Computed values

HfTiMoN3 in P3m1
functional: PET-OMat-S (machine-learned potential)
remark: without LO-TO splitting
top optical phonon: 524 cm-1

K<sub>2</sub>SnF<sub>6</sub> (potassium hexafluorostannate(IV)) in P-3, #147
functional: SevenNet-0 (machine-learned potential)
volume: 17.0 Å³/atom

VAsO<sub>4</sub>F in C2/c, #15
functional: PBE+U
lattice constant a: 7.515 Å
lattice constant b: 7.544 Å
lattice constant c: 7.445 Å
β of the conventional cell: 118.4 °

MgSnS2 in P-6m2
functional: rev-vdW-DF2
calculated band gap: 0.00 eV

SiO<sub>2</sub> (silicon dioxide) in Fddd, #70, uniaxial [100] strain of +1%
functional: SevenNet-l3i5 (machine-learned potential)
volume: 14.1 Å³/atom
observed: unstrained SiO2 (P3221): volume 12.56 Å³/atom (diffraction)

BaZnF<sub>4</sub> (barium zinc fluoride) in Cmc2<sub>1</sub>, #36
functional: r2SCAN
mean electron mass: 0.53 m_e

ScAlN<sub>2</sub> in P3m1, #156, uniaxial [11-20] strain of +3.6%
functional: PBE
remark: without LO-TO splitting
top optical phonon: 643 cm-1

Al<sub>3</sub>SbAs<sub>2</sub> in P3m1, #156
functional: PET-OMAD-S (machine-learned potential)
lowest optical phonon at the zone centre (negative if imaginary): 53.13 cm⁻¹

Ca3SnI8 in P3m1, +1% biaxial strain in the (0001) plane, other dimensions held
functional: LDA
remark: doubtful
hole mass (harmonic mean over directions): 1.897 m_e

ScTaO4 in P-4m2, on the lattice of AlTaO4
functional: HSE06
calculated smallest direct gap: 4.654 eV

In2Ga2N3As in Pm
functional: PBE
energy of formation: -0.06 eV/atom

W<sub>2</sub>S<sub>3</sub>Se, freestanding sheet
functional: PBE
calculated smallest direct gap: 1.737 eV

LaCrGe3 in P63/mmc, -3% uniaxial strain along [11-20]
functional: vdW-DF-cx
density of states within about 0.2 eV of the Fermi level: 0.403 states/eV per atom
spin polarisation near the Fermi level: -39.53 %
largest spin moment on one atom: 1.518 μB
observed: unstrained LaCrGe3 (hexagonal BaNiO3-type, P63/mmc): ordered moment 1.22 μB (for Cr, neutron diffraction)

HoMn<sub>2</sub>CAs in Cmcm, #63
functional: PBE
energy of formation: -0.51 eV/atom

Al<sub>3</sub>P<sub>2</sub>As in P3m1, #156
functional: LDA
hole mass (harmonic mean over directions): 0.309 m_e
shear modulus (Hill average): 47.02 GPa
Young's modulus (Hill average): 118.8 GPa
elastic constant C11: 155.4 GPa
elastic constant C12: 52.58 GPa

Zn<sub>2</sub>SSe in P3m1, #156
functional: PBEsol
volume: 20.8 Å³/atom

MgZnO<sub>2</sub> in P3m1, #156, uniaxial [0001] strain of +2%
functional: PBEsol
lattice constant a: 3.242 Å
lattice constant c: 15.71 Å
density: 4.240 g/cm³
mean distance to the nearest neighbour: 1.974 Å
shortest distance from O to its first shell of neighbours: 1.963 Å
longest distance from O to its first shell of neighbours: 1.995 Å

Co<sub>5</sub>Pd<sub>2</sub>SiGe<sub>3</sub> in P-6m2, #187, at 6 gigapascals
functional: PBEsol
net moment: 0.26 μB/atom

Ba3Ti2SnO9 in Cmmm, -2% biaxial strain in the (001) plane
functional: PBE
remark: doubtful
mean electron mass: 1.54 m_e

Ir (iridium)
functional: PW91
bulk modulus: 347 GPa
observed: bulk modulus 355 GPa (fcc, 300 K)

IrGe in Pnma, #62, -0.5% (001) biaxial strain
functional: TPSS
density of states within about 0.2 eV of the Fermi level: 0.524 states/eV per atom
energy relative to the unstrained cell: 0.563 meV/atom
mean in-plane stress, positive in tension: -1.269 GPa

BAlN<sub>2</sub> in P3m1, #156
functional: MACE-MPA-0 (machine-learned potential)
energy of formation: -0.97 eV/atom

Ba2SnTiO6 in P4/mmm, -3% biaxial strain in the (001) plane
functional: TPSS
remark: doubtful
mean electron mass: 0.65 m_e

Ti2NbVSi4 in Pmmm
functional: PBE
lattice constant a: 3.513 Å
lattice constant b: 4.398 Å
lattice constant c: 7.533 Å
density: 5.021 g/cm³
mean distance to the nearest neighbour: 2.556 Å